Computed values

formula & space group & case & functional & result & measured \\
\hline
Lu2SbTe & R3m & - & PBEsol & heat of formation -1.07 eV atom⁻¹ & - \\
lanthanum ditelluride & C2/m, no. 12 & uniaxial strain ε = -0.75% along [100] & MACE-MPA-0 (machine-learned potential) & V/N 36.7 Å³/atom & unstrained LaTe2 (P4/nmm): volume 31.74 Å³/atom (diffraction) \\
Al5AsSb4 & I-4 & at 1.5 GPa & M06-HF & calculated direct gap E$_g$,dir 5.994 eV & - \\
zinc-blende cadmium(II) sulfide & - & (110) in-plane biaxial strain of -1% & r²SCAN & calculated direct gap E$_g$,dir 1.520 eV & unstrained CdS (cubic, F-43m): band gap 2.41 eV \\